First-principles data

| Crystal | Symmetry | Case | expt. | Theory | Remark | Result |
|---|---|---|---|---|---|---|
| orthorhombic rubidium metavanadate (RbVO₃) | Pbcm, no. 57 | (010) facet, 22.6-Å-thick slab | - | r2SCAN meta-GGA | - | mean nearest-neighbour (NN) spacing 1.931 Å; geometric slab thickness excluding atomic radii 22.01 Å; shortest interatomic distance d_min 1.632 Å |
| In2HfCl2Br4 | C2/m | (001) surface, 6.0 Å film | - | r2SCAN meta-GGA | - | computed E_g^dir 3.372 eV |
| tetragonal Hf₂IrMn(110) | P4/mmm, no. 123 | 4.5-Å-thick slab | - | r2SCAN meta-GGA | - | vacuum work function 4.06 eV |
| monoclinic Cu₂IrNiRu₂ | C2/m, no. 12 | - | - | r2SCAN meta-GGA | doubtful: it includes the strain energy of another functional's geometry | heat of formation 0.15 eV atom⁻¹ |
| In6Al2PtO8 | Fm-3m | - | - | HISS+SOC | - | computed band-gap energy 2.41 eV |
| trigonal Ni₆Sc₂Si | P3̄m1, no. 164 | - | - | PBEsol+DMFT | - | largest paramagnetic-state d-shell local moment at long times 0.053 Bohr magnetons; maximum short-time (τ = 0) d-shell moment 0.995 Bohr magnetons; quasiparticle mass enhancement 1.284 |
| delafossite CuO₂Sc | R3̄m, no. 166 | silicon at the oxygen position (Si_O), 1-in-14 replacement | undoped CuO2Sc (3-layer polytype, R-3m): optical gap = 3.88 eV (powder, UV-vis absorption spectra) | HSE06 hybrid DFT | - | computed largest eigenvalue gap in the neighborhood of the Fermi level 1.419 eV; computed HOMO-LUMO gap 0.695 eV |
| tetragonal ordered Hg₀.₅Zn₀.₅Se₀.₂₅Te₀.₇₅ | P4̄m2, no. 115 | arsenic at the tellurium position (As_Te) (next to 2 Hg and 2 Zn), 1-in-12 replacement | - | HSE06 hybrid DFT | - | computed largest eigenvalue gap in the neighborhood of the Fermi level 0.557 eV; computed HOMO-LUMO gap 0.000 eV |
| Ba8RhPt3 | R-3m | neutral Ba vacancy (next to 2 Pt and 1 Rh), 24-atom cell | - | r2SCAN meta-GGA | - | N(E) within ~0.4 eV of E_F 0.620 states/eV per atom |
| monoclinic ordered Mg₂Sn₀.₅Si₀.₅O₄ | C2/m, no. 12 | neutral oxygen vacancy (V_O) (next to 3 Mg and 1 Sn), supercell size: 28 atoms | - | HSE06 hybrid DFT | - | computed largest eigenvalue gap in the neighborhood of the Fermi level 3.822 eV; computed HOMO-LUMO gap 3.822 eV |
| orthorhombic In₆Mg₅Sr(010) | Cmmm, no. 65 | 21.2-Å-thick slab | - | HSE06 hybrid DFT | doubtful | N(E) within ~0.2 eV of E_F 0.434 states/eV per atom |
| tetragonal Au₂CaMg₂ | P4/mmm, no. 123 | neutral magnesium vacancy (V_Mg), supercell size: 30 atoms | - | r2SCAN meta-GGA | - | average outward displacement of the defect's nearest neighbors -0.143 Å; maximum host-atom displacement 0.431 Å |
| SrMg5In2 | Immm | - | - | r2SCAN+D3(BJ) | - | computed band-gap energy 0.00 eV |
| tetragonal Ga₃Re | P4₂/mnm, no. 136 | - | - | BEEF-vdW | doubtful: it includes the strain energy of another functional's geometry | heat of formation -0.04 eV atom⁻¹ |
| orthorhombic PdTa₄(010) | Fmmm, no. 69 | 4.5-Å-thick slab | - | r2SCAN+SOC | - | N(E) within ~0.2 eV of E_F 0.930 states/eV per atom |
| tetragonal AgGa₂Rh₂(100) | P4/mbm, no. 127 | 14.2-Å-thick slab | - | r2SCAN+D3(BJ)-ATM | - | N(E) within ~0.2 eV of E_F 0.398 states/eV per atom |
| titanium orthosilicate (TiSiO₄) | - | thin (010)-oriented layer, ≈9-Å-thick layer with the outermost O substituted by S, indices in the ordered crystal's lattice basis | - | HISS | - | CBM depth below vacuum 5.60 eV |
| cubic ordered PtSe₀.₇₅S₀.₂₅ | Pm3̄m, no. 221 | - | - | DFT-LDA | - | N(E) within ~0.4 eV of E_F 0.519 states/eV per atom |
| orthorhombic K₂O₂Zn | Ibam, no. 72 | neutral lithium interstitial (Liᵢ), 30-atom supercell, referenced to the pure elements | - | DFT-LDA | doubtful: it includes the strain energy of another functional's geometry | formation energy E_f 0.93 eV |
| CaH2O2 | P21/c | neutral O vacancy (5-fold site), 40-atom cell, from the pure elements | - | HSE06 hybrid DFT | - | formation energy E_f 4.07 eV |
| monoclinic Au₂Ga₄Sc₃ | C2/m, no. 12 | zinc at the gallium position (Zn_Ga) (next to 1 Au and 2 Ga), 1-in-16 replacement | - | SevenNet-l3i5 (machine-learned potential) | - | substitution energy 0.13 eV |
| tetragonal CuMnTe₂ | P4̄m2, no. 115 | neutral antisite copper on the manganese sublattice (Cu_Mn), supercell size: 32 atoms | - | HSE06 hybrid DFT | - | total spin moment per cell 26 Bohr magnetons; max. atomic spin moment m_s 4.483 Bohr magnetons |
| hexagonal Se₂SnTa | P6₃/mmc, no. 194 | vanadium at the tantalum position, 1-in-8 replacement | - | HSE06 hybrid DFT | - | N(E) within ~0.4 eV of E_F 0.323 states/eV per atom |
| triclinic Ga₂In₅P₇ | P1, no. 1 | lead at the indium position (Pb_In) (site 3 of 5), 1-in-10 replacement | - | r2SCAN meta-GGA | - | lattice constant a 4.095 Å; cell parameter along the b axis 7.081 Å; lattice constant c 12.41 Å; mean distance between the dopant and its 4 nearest neighbours 2.698 Å; per-atom volume change ΔV/V_0 1.788 % |